Simulation summary

crystal	symmetry	system	lab value	theory	remark	result
ordered CdS0.4Te0.6	Imm2, #44	-	-	DFT-r2SCAN	-	hole effective mass (harmonic mean over directions) 0.438 mₑ
Zn3Y	Pm-3m, #221	-	Zn3Y (Pnma): volume = 18.62 Å³/atom (diffraction)	DFT (LDA)	-	volume 18 Å^3/atom
Mg4CuGa	I422	-	-	DFT-HSE06	-	density of electronic states g(E) within roughly 0.2 eV on either side of the Fermi level 0.341 states/eV per atom; Hill-averaged shear modulus GH 19.40 GPa; E_Hill 51.56 GPa; second-order elastic constant C11 68.51 GPa; second-order elastic constant C12 60.22 GPa; second-order elastic constant C13 28.44 GPa
SnCdPb2Te4	P2/m, #10	-	-	SevenNet-0 (machine-learned potential)	-	Hill-averaged shear modulus GH 17.00 GPa; E_Hill 44.36 GPa; Hill-averaged Poisson ratio 0.305; polycrystalline longitudinal sound velocity 2.885 km/s; transverse elastic wave velocity in the polycrystal 1.528 km/s; Debye characteristic temperature from elastic data 158.6 K
AlNaAsH	P6_3mc, #186	uniaxially strained by +1% along [11-20]	-	WC	-	theoretical smallest direct gap 2.309 eV
Li2KAs	R-3m, #166	-	-	DFT-PBEsol	-	CBM effective mass 0.17 mₑ
Co2MnVTa2	C2/m, #12	-	-	DFT-r2SCAN	doubtful	volume 13 Å^3/atom
MgC2	C2/m	-	-	DFT-r2SCAN	-	volume 12 Å^3/atom
VZrTaO6	P42nm	on the lattice of VRuTaO6	-	DFT-r2SCAN	-	net spin moment 0.2 μ_B/atom
Zn3MgGe2O8	R-3m, #166	-	-	DFT-PBEsol	-	CBM effective mass 0.25 mₑ
SrBi2O4	C2/m	-1% uniaxial strain along [001]	-	r²SCAN+D3(BJ)	-	distance from Bi to its farthest first-shell neighbor 2.278 Å; mean lateral strain ε_lat 0.158 %
In2Sc2Y3N7	R-3m, #166	-	-	DFT-r2SCAN	-	theoretical band gap Eg 1.2 eV
RhRuSrP2	I-4m2, #119	-	-	DFT-PBEsol	-	volume 18 Å^3/atom
InAuNi	Imma, #74	-	-	OFR2	-	density of electronic states g(E) within roughly 0.2 eV on either side of the Fermi level 0.467 states/eV per atom
BaTiN2	P4/nmm	-	-	DFT-PBEsol	-	mass per unit volume 5.665 g/cc; average distance from each atom to its closest neighbor 2.127 Å; unit cell dimension a 3.962 Å; c-axis length 7.964 Å; average first-shell bond length around the Ba site 2.808 Å
CdPt4Ba	F-43m, #216	ε_biax = -2% in the (001) plane	-	DFT-HSE06	-	theoretical band gap Eg 0.0 eV
AgLaPbSeTe2	Cmcm, #63	-	-	DFT-HSE06	-	volume 30 Å^3/atom
MgHg5Se4Te2	P3m1	on the lattice of MgCd5Se4Te2	-	DFT-r2SCAN	-	average distance from each atom to its closest neighbor 2.682 Å; Hg-site bond length averaged over the 4 nearest neighbours 2.719 Å
Bi2Li2RbK3	Pm, #6	-	-	DFT-PBEsol	-	volume 37 Å^3/atom
AlZr2Sc	P4/mmm, #123	-	-	SevenNet-l3i5 (machine-learned potential)	-	second-order elastic constant C44 32.27 GPa; Hill-averaged Poisson ratio 0.352; polycrystalline longitudinal sound velocity 4.979 km/s; transverse elastic wave velocity in the polycrystal 2.377 km/s; Debye characteristic temperature from elastic data 287.5 K
moganite (silica)	-	ε_biax = +1% in the (010) plane	-	BKS (force field)	doubtful	strain energy Es 1.510 meV/atom; mean biaxial stress (tension positive) 1.984 GPa
GaHgS2	I4/mcm, #140	-	-	mBEEF	-	density of electronic states g(E) within roughly 0.2 eV on either side of the Fermi level 0.310 states/eV per atom
AgSeO3	P2_1/m, #11	-	-	DFT-r2SCAN	-	formation energy from the elements -0.4 eV/atom
NaIrTe2	P63/mmc	+0.75% biaxial strain in the (0001) plane	-	DFT-HSE06	-	volume 26 Å^3/atom
InCaSCl	R3m, #160	-	-	rVV10	without LO-TO splitting	highest phonon wavenumber at q = 0 (without LO–TO splitting) 251 1/cm
CaSnSeO6	P312	-	-	DFT-HSE06	-	theoretical smallest direct gap 4.571 eV; hole effective mass (harmonic mean over directions) 4.336 mₑ; Hill-averaged shear modulus GH 57.45 GPa; E_Hill 147.4 GPa; second-order elastic constant C11 272.4 GPa; second-order elastic constant C12 126.4 GPa
ZnCuLa2Si2	Amm2, #38	-	-	BEEF-vdW	-	volume 22 Å^3/atom
Mo3TiC2N2	I4/mmm, #139	-	-	PET-MAD-S 1.6 (machine-learned potential)	-	volume 10 Å^3/atom
SnGeSTe	R3m, #160	-	-	MACE-MPA-0 (machine-learned potential)	-	volume 27 Å^3/atom
InAlCu2Nb8	P422, #89	-	-	DFT-HSE06	-	theoretical band gap Eg 0.0 eV
Au2Ga2Se3S	Cm	-	-	r²SCAN+D3(BJ)	-	ε∞ (isotropic average) 7.048; n_avg (long-wavelength limit, mean over directions) 2.655
SrBaKO6I	R3, #146	-	-	DFT-PBEsol	-	volume 18 Å^3/atom